crystal, symmetry, system, measured, functional, remark, result
Au3RbSe2, #164, -, -, hybrid DFT (HSE06), -, arithmetic mean of the Voigt and Reuss shear moduli 3.74 GPa; VRH Young's modulus 9.86 GPa; elastic stiffness constant C11 15.69 GPa; elastic stiffness constant C12 8.89 GPa; elastic stiffness constant C13 6.64 GPa; elastic stiffness constant C33 9.67 GPa
CrV7C4O4, #8, -, -, DFT (PBEsol), -, average distance between V and its 6 nearest neighbours 2.080 Å; average distance between Cr and its 6 nearest neighbours 2.103 Å
Ca2SnO4, Pbam, "(100) surface, 14.3 Å film", -, SG4, doubtful: it includes the strain energy of another functional's geometry, surface formation energy 1.6 J/m2
B-type Sc2O3, #12, -, -, hybrid DFT (HSE06), -, unit cell dimension a 13.23 Å; cell length b 3.189 Å; lattice constant c 7.982 Å
ZnSiO3, #72, "Cu substituting for Zn (Cu_Zn), sublattice concentration 1/8", -, mTASK, -, total magnetic moment per cell 0.997 Bohr magnetons; maximum local spin moment 0.744 Bohr magnetons
rock-salt ScAs (001) surface, -, 10.8 Å thick film, -, DFT-LDA, doubtful: it includes the strain energy of another functional's geometry, surface formation energy 0.9 J/m2
Zn8Ir, #139, -, -, DFT (PBEsol), -, DOS near EF (about ±0.2 eV) 0.291 states/eV per atom
Sr3Al2Hf3O12, R3, "neutral Al vacancy (site 1 of 2), 40-atom cell", -, MS-PBEl, -, total magnetic moment per cell 3 Bohr magnetons; maximum local spin moment 0.597 Bohr magnetons
Pt5PbP, P4/mmm, -, -, r2SCAN+SOC, -, DOS near EF (about ±0.4 eV) 0.364 states/eV per atom
Sn3InAg4Ba2, #115, -, -, optB88-vdW, -, DOS near EF (about ±0.4 eV) 0.503 states/eV per atom
Ga2CuZr6, #157, -, -, DFT (r2SCAN), -, unit cell dimension a 7.802 Å; lattice constant c 3.450 Å
Al5NP4, I-4, -, -, r2SCAN+D4, doubtful: it includes the strain energy of another functional's geometry, ΔHf -0.8 eV atom⁻¹
CsHSe, P21/m, -, -, hybrid DFT (HSE06), -, minimum distance between any two atoms 1.469 Å
BeSnPAs, I212121, "Bi substituting for Sn, 1 in 10", -, HISS, doubtful, theoretical largest spacing between adjacent energy levels near the Fermi level 0.563 eV
MgHf3Pd4, P4/mmm, "neutral Hf vacancy (site 1 of 3), 32-atom cell, from the pure elements", -, DFT (r2SCAN), -, E_form 1.4 eV
CaYS2, C2/m, -, -, WC, -, DOS near EF (about ±0.4 eV) 0.350 states/eV per atom
ordered Sn0.25Ge0.75, #156, "neutral Sn on the Ge site (Sn_Ge) (site 2 of 6), periodic cell with 32 atoms", -, DFT (r2SCAN), -, DOS near EF (about ±0.4 eV) 0.156 states/eV per atom
Al3Ru4Ge3, #65, -, -, PBEsol+DMFT, -, largest screened d-shell local moment in the paramagnetic phase 0.181 Bohr magnetons; max. instantaneous d moment 1.429 Bohr magnetons; quasiparticle mass renormalisation 1.196
AuO, C2/c, "neutral Au vacancy (next to 2 O), 32-atom cell", -, DFT (PBEsol), -, DOS near EF (about ±0.4 eV) 0.190 states/eV per atom
Y2SiSe, #166, -, -, DFT (r2SCAN), -, unit cell dimension a 4.110 Å; lattice constant c 20.43 Å; theoretical density 4.747 g/cm3; nearest-neighbor distance averaged over all atoms 2.892 Å; minimum distance between any two atoms 2.862 Å
GaRuSr2, #160, -, -, hybrid DFT (HSE06), -, mean atomic volume 33 A^3/atom
AlNiHf4 (101) surface, #124, 8.1 Å thick film, -, r2SCAN+rVV10, doubtful: it includes the strain energy of another functional's geometry, surface formation energy 2.2 J/m2
YMg3, #221, "neutral Mg monovacancy (V_Mg), periodic cell with 32 atoms", -, DFT (r2SCAN), -, "avg. 1NN radial relaxation around the defect (+ outward, − inward) 0.000 Å; largest host-atom relaxation distance 0.150 Å"
FeTi2O5, Cmcm, -, volume = 11.62 Å³/atom (diffraction), PET-OMat-S (machine-learned potential), -, mean atomic volume 12 A^3/atom
Co6Fe3Y2Lu, #166, -, -, SevenNet-0 (machine-learned potential), doubtful: the cell and its end members may not have kept one structure, ΔH_mix relative to LuY2Fe9 (R-3m) and LuY2Co9 (R-3m) -27.31 meV per atom
Sc6O5, #12, "F substituting for O (F_O) (site 3 of 3), sublattice concentration 1/15", -, OFR2, -, DOS near EF (about ±0.4 eV) 0.490 states/eV per atom
Al4V8CN3, #164, -, -, SevenNet-0 (machine-learned potential), -, ΔHf -0.8 eV atom⁻¹
4H-AgI, -, "free-standing 2D crystal, number of layers: 2", -, DFT (r2SCAN), -, conduction-band effective mass 0.31 m_0
SrBa2Sb2 (11-20) surface, #164, 8.6 Å thick film, -, TASK, -, valence band maximum below the vacuum level 2.8 eV
SnFe3Hf2, #194, "neutral Sn on the Hf site (Sn_Hf), periodic cell with 36 atoms", -, DFT (PBEsol), -, DOS near EF (about ±0.4 eV) 0.687 states/eV per atom; spin polarization ratio near the Fermi energy -13.11 %; total magnetic moment per cell 24.98 Bohr magnetons; maximum local spin moment 1.669 Bohr magnetons
monoclinic Ga2O3, -, "Be substituting for Ga (Be_Ga) (4-fold site), sublattice concentration 1/16", undoped Ga2O3 (C2/m): band gap = 4.9 eV (direct), hybrid DFT (HSE06), doubtful, theoretical largest spacing between adjacent energy levels near the Fermi level 2.252 eV
L21 AlCo2Ti, -, "Sr substituting for Ti (Sr_Ti), sublattice concentration 1/8", -, r2SCAN+rVV10, -, DOS near EF (about ±0.4 eV) 0.400 states/eV per atom; spin polarization ratio near the Fermi energy 68.79 %; total magnetic moment per cell 6.003 Bohr magnetons; maximum local spin moment 0.724 Bohr magnetons